Crystal, Space group, Case, Functional, Remark, Result, lab value
Ag-Zn-Al compound Ag3Zn4Al2, C2/m, "neutral silver monovacancy (V_{Ag}) (next to 2 Ag, 3 Al and 7 Zn), 36-atom cell", r2SCAN+D4, -, electronic DOS in a window of about ±0.4 eV centered on the Fermi energy 0.295 states/eV per atom, -
Ba2Zn4In3Sn, P-4m2, "Al substituting for Zn (site 2 of 3), 1 in 16", vdW-DF3-opt1, doubtful: it includes the strain energy of another functional's geometry, ΔE_sub 0.0 eV, -
gold indium aluminum telluride Au2InAlTe4, I-42m, -, HSE06, -, volume per atom 32 Å^3/atom, -
Sc-Ir-Ni-Sn compound Sc3Ir2NiSn3, P31m, "neutral scandium on the iridium site (Sc_{Ir}), 27-atom cell", LAK, -, electronic DOS in a window of about ±0.4 eV centered on the Fermi energy 0.353 states/eV per atom, -
Ti-V-W compound TiVW, P4/nmm, "(100)-oriented surface, 9.3 Å film", r2SCAN, -, surface energy 2.6 J/m2, -
vanadium niobium molybdenum telluride V2NbMoTe8, Pmm2, "neutral hydrogen in an interstitial position (H_{i}), 24-atom cell", r2SCAN+rVV10, -, electronic DOS in a window of about ±0.4 eV centered on the Fermi energy 0.359 states/eV per atom; degree of spin polarisation around EF 29.90 %; total spin magnetic moment of the cell 3.502 μB; largest atomic spin magnetic moment 1.327 μB, -
Zr3PdNiCuAl3, P-6, "neutral palladium on the aluminum site (Pd_{Al}), 27-atom cell, from the pure elements", HSE06, doubtful: it includes the strain energy of another functional's geometry, energy of formation 0.3 eV, -
KGeCl3, P21/m, "In substituting for Ge, 1 in 6", LDA, -, total spin magnetic moment of the cell 1 μB; largest atomic spin magnetic moment 0.596 μB, -
magnesium silver zinc selenide MgAgZn2Se4, I-42m, "mercury substitutional on zinc (Hg_{Zn}), 1 in 8", optB88-vdW, -, electronic DOS in a window of about ±0.4 eV centered on the Fermi energy 0.522 states/eV per atom, -
La-Ag-Zn-In compound La2Ag3Zn4In, P-4m2, "neutral indium on the silver site (In_{Ag}) (5-fold site), 30-atom cell", r2SCAN, -, average outward displacement of the defect's nearest neighbors 0.126 Å; greatest distance moved by any host atom 0.187 Å, -
strontium calcium gallium silicide SrCaGaSi, Amm2, "scandium substitutional on calcium (Sc_{Ca}), 1 in 7", MACE-MPA-0 (machine-learned potential), -, ΔE_sub 0.4 eV, -
La-Ni-Zn compound La2Ni2Zn, Immm, "(100)-oriented surface, 4.3 Å film", HSE12s+SOC, -, theoretical VBM–CBM gap 0.0 eV, -
vanadium hafnium niobium carbide VHfNbC3, P3m1, "(11-20)-oriented surface, 7.8 Å film", PBEsol, -, work function 3.8 eV, -
hafnium zirconium titanium nitride Hf2Zr2TiN5, I4mm, "neutral hafnium monovacancy (V_{Hf}) (site 1 of 2), 50-atom cell", r2SCAN, -, electronic DOS in a window of about ±0.4 eV centered on the Fermi energy 0.324 states/eV per atom, -
Mg3Pb4S3Se4, Cm, "chlorine substitutional on selenium (Cl_{Se}) (site 4 of 4), 1 in 12", SevenNet-l3i5 (machine-learned potential), -, ΔE_sub -0.9 eV, -
σ-Ni2P2O7, P2_1/c, "neutral oxygen monovacancy (V_{O}) (site 1 of 4), 44-atom cell", r2SCAN+rVV10, not the ground state, total spin magnetic moment of the cell 16 μB; largest atomic spin magnetic moment 1.734 μB, -
W-Fe-Al compound WFe2Al, P4/mmm, "(110)-oriented surface, 12.1 Å film", BLYP, -, electronic DOS in a window of about ±0.2 eV centered on the Fermi energy 1.009 states/eV per atom, -
Zr-Cu-Sn compound ZrCuSn, P31m, "neutral copper on the zirconium site (Cu_{Zr}), 27-atom cell", PBEsol, -, electronic DOS in a window of about ±0.4 eV centered on the Fermi energy 0.451 states/eV per atom, -
Ba-Pt-Zn compound BaPtZn, P-6m2, -, PBEsol, -, electronic DOS in a window of about ±0.2 eV centered on the Fermi energy 0.370 states/eV per atom; Fermi-surface average of vF 5.329 10⁵ m/s; Hill shear modulus 20.21 GPa; Hill-averaged Young's modulus 54.52 GPa; elastic stiffness constant C11 102.8 GPa; elastic stiffness constant C12 72.22 GPa, -
barium lead tin oxide Ba4PbSn3O12, Im-3m, "neutral tin monovacancy (V_{Sn}), 40-atom cell, from the pure elements", r2SCAN, -, energy of formation 11.9 eV, -
molybdenum lead oxide Mo3PbO8, Immm, -, SCAN+rVV10, doubtful: it includes the strain energy of another functional's geometry, energy relative to the composition-weighted average of PbO2 and MoO2 in their P42/mnm forms -46.58 meV/atom, -
Ag2GeS3, Cc, -, EV93, -, average electron effective mass 0.21 mₑ, -
tin telluride SnTe, Pnma, -, rev-vdW-DF2, -, volume per atom 32 Å^3/atom, SnTe (Fm-3m): volume = 31.45 Å³/atom (diffraction)
Nb-Mn-Pt compound Nb2Mn3Pt, P6_3/mmc, "nickel substitutional on platinum (Ni_{Pt}), 1 in 6", PBEsol, -, electronic DOS in a window of about ±0.4 eV centered on the Fermi energy 1.015 states/eV per atom, -